## trigonal Cu$_{3}$Zn$_{2}$Sb [P$\bar{3}$m1, trigonal]
r2SCAN results
ΔH$_{f}$: 0.10 eV per atom

## NbPt2 [Immm], -1.6% biaxial strain in the (001) plane
HSE06 results
average volume per atom: 15.3 A^3/atom
observed: unstrained NbPt2 (Immm): volume = 15.60 Å³/atom (diffraction)

## trigonal Ba$_{2}$YS$_{3}$ [P$\bar{3}$m1, trigonal]
PBEsol results
electron-phonon resistivity at 300 K: 32.2 micro-ohm cm

## monoclinic Si$_{4}$GeSn$_{3}$ [Cm, monoclinic], -3% uniaxial deformation along [100], cell otherwise fixed
PBEsol+SOC results
mean density of states in a window of roughly ±0.2 eV centred on E$_{F}$: 0.052 states/eV per atom